Computed values

| formula | symmetry | case | experiment | functional | volume [Å3/atom] |
|---|---|---|---|---|---|
| ScIn2AlO6 | R3 | - | - | vdW-DF-C09 | 11 |
| TaMoCuAl₅ | #123 | -1% biaxial strain in the (001) plane | - | SevenNet-0 (machine-learned potential) | 15 |
| Sb₂Se₂Te | #166 | +1% biaxial strain in the (0001) plane | unstrained Sb2Se2Te (R3m): volume = 28.79 Å³/atom (diffraction) | r²SCAN+rVV10 | 29 |
| Pb₃ZrTi₂O₉ | #25 | - | - | PBEsol | 13 |